Formula; Symmetry; System; experimental value; Functional; Remark; Result
Ca10(AsO4)6(O2); P-3; start: r²SCAN; -; G0W0@r²SCAN; -; "lowest direct r2SCAN+G0W0 bandgap 5.75 eV; Eg,dir − Eg (G0W0 on r2SCAN) 0.00 eV"
As10 Cs3 Ga13; R-3; -; -; GGA-PBEsol; -; "volumetric mass density 5.38 g cm⁻³; energy relative to competing phases 42 meV per atom; electronic density of states at the Fermi level N(EF) 0.07 per eV per atom"
Ag3SbS3; P212121; -; Ag3SbS3 (pyrargyrite, R3c): density 5.8506 g/cm³ (299 K, X-ray density); r2SCAN meta-GGA; -; "volumetric mass density 5.41 g cm⁻³; energy relative to competing phases 15 meV per atom; crystal binding energy relative to isolated atoms 3.06 eV/atom"
(111) Li1 Pt1 Zn2 surface; Fm-3m; -; -; r²SCAN+rVV10; -; surface formation energy 1.33 J/m^2
Ge1 O3 Tl2; Pnma; -; -; r2SCAN meta-GGA; -; magnetic moment 0.00 μB per atom
Ca2 H6 Ru1; Fm-3m; -; -; r²SCAN+rVV10; -; atomic volume 10.2 Å3/atom
Na2Si25C24H15I; P1; -; -; derived from HSE06, and from the study of self-trapping (r²SCAN+rVV10, with the carrier's self-interaction removed), with any spin-orbit correction; -; theoretical conduction band minimum relative to the small hole polaron level, with any spin-orbit correction to Eg 0.79 eV
Al4 Ir5 Si1; R-3m; -; -; r2SCAN meta-GGA; -; "volumetric mass density 13.61 g cm⁻³; energy relative to competing phases 115 meV per atom; crystal binding energy relative to isolated atoms 6.33 eV/atom; electronic density of states at the Fermi level N(EF) 0.54 per eV per atom"
tetragonal Fe3B; I-4; -; -; r2SCAN meta-GGA; -; magnetic moment 1.82 μB per atom
Cu1 K1 Li1 S4 Ta1; Ama2; -; -; HSE06 hybrid DFT; -; theoretical minimum vertical gap between the valence and conduction bands 3.21 eV
FeAl; Imma; -; FeAl (Pm-3m): ordered moment 0 μB (for Fe); r2SCAN meta-GGA; -; "max. atomic moment 2.38 μ_B; magnetisation μ0M 0.00 T; modulus of the electron spin polarization P(EF) 0.00 %; energy change from FM to the most stable non-FM ordering -44 meV per magnetic atom"
(101) As1 Cu2 Li1 S4 surface; I-4; -; -; r2SCAN meta-GGA; may be polar; surface formation energy 0.62 J/m^2
Hf1 O1 Se1; P213; N_O center; -; r²SCAN, against HSE06's band edges; -; "acceptor ionization energy 0.56 eV; trap depth of the deepest defect level, relative to the nearest band edge 0.56 eV; acceptor-related emission peak energy 2.43 eV; classical energy barrier to non-radiative capture at the defect 3.55 eV"
Ge8 Ni8 Th3; I4/mmm; -; -; r2SCAN meta-GGA; -; atomic volume 15.8 Å3/atom
(11-20) Ge1 La2 O12 Sc2 Si1 Sr2 surface; R3; -; -; r2SCAN meta-GGA; -; surface formation energy 1.30 J/m^2
O15 Pb5 Ti4 Zr1; Cmm2; -; -; r2SCAN meta-GGA; -; magnetic moment 0.00 μB per atom
Al2 Be6 Ga8 Mg3 N16; P-3m1; -; -; r2SCAN meta-GGA; -; magnetic moment 0.00 μB per atom
NaSr3Be3(BO3)3F4; R3m; -; -; r2SCAN meta-GGA; -; "shear modulus 32 GPa; Young's modulus 84 GPa"
La32CTe23; I-4; -; -; r2SCAN meta-GGA; -; atomic volume 31.7 Å3/atom
(031) Ga2 Ge1 Pt3 Si3 surface; Pmmn; -; -; r2SCAN meta-GGA; -; workfunction 4.78 eV
(10-13) Hf1 N12 W7 surface; P-31m; -; -; r2SCAN meta-GGA; -; surface formation energy 2.14 J/m^2
(101) Ga5 In7 Sn3 Zr5 surface; F222; -; -; DFT-LDA; -; workfunction 4.32 eV
K1 S12 Zr14; Cmmm; -; -; r2SCAN meta-GGA; -; "shear modulus 30 GPa; Young's modulus 79 GPa"
Ga1 La2 Ni1 O6; P21/c; -; -; r²SCAN+U; -; formation energy -2.73 eV/atom